Computed values

Compound	Space group	Case	Theory	Result	experimental value
Cr8Ru	I4/mmm	-	DFT-PBEsol	elastic constant C<sub>33</sub> 510.3 GPa; elastic constant C<sub>44</sub> 107.7 GPa; ν (Hill average) 0.311; aggregate compressional wave velocity V<sub>P</sub> 7.374 km/s; speed of sound (shear waves, polycrystal) 3.863 km/s; Debye temperature Θ<sub>D</sub> from the average sound velocity 570.6 K	-
indium sulphide (In<sub>2</sub>S<sub>3</sub>)	#167	-	DFT-HSE06	computed band gap 1.45 eV	In2S3 (beta, tetragonal, I41/amd): band gap 2.0 eV (single crystal, optical absorption)
CuGe<sub>3</sub>As<sub>4</sub>	#31	-	DFT-r2SCAN	cell length a 8.233 Å; b-axis lattice constant 6.736 Å; cell parameter along the c axis 6.516 Å; density 5.341 g/cc; avg. NN distance r<sub>NN</sub> 2.402 Å; shortest interatomic distance 2.355 Å	-
Sr2Zn3InAl4	P-4m2	neutral Sr-on-Al antisite (site 1 of 3), 30-atom cell	r2SCAN+SOC	mean density of states in a window of roughly ±0.4 eV centred on E<sub>F</sub> 0.342 states/eV per atom	-